DFT results

Crystal	Symmetry	Case	Functional	Result	experiment
Y2MgP2Br2	#160	-	PET-OMat-S (machine-learned potential)	B_0 34 GPa	-
NbGeO4	#7	lattice fixed to that of NbZrO4	GGA-PBEsol	DOS near E_F (about ±0.4 eV) 0.273 states/eV per atom	-
Pb3Ge5	#156	-	GGA-PBE	average volume per atom 30.7 Å3/atom	-
chalcopyrite ZnGeAs2	I-42d	-2% uniaxial strain along [001]	CHGNet 0.3.0 (machine-learned potential)	average volume per atom 23.8 Å3/atom	unstrained ZnGeAs2 (I-42d): volume 22.40 Å³/atom (diffraction)